{"compound": "alpha-Sn", "space_group": "Fd-3m", "method": "DFT (PBEsol)", "elastic modulus C33 [GPa]": 62.4, "elastic modulus C44 [GPa]": 28.3, "elastic modulus C66 [GPa]": 28.3, "lab value": "C44 32 GPa (inelastic neutron scattering data)"}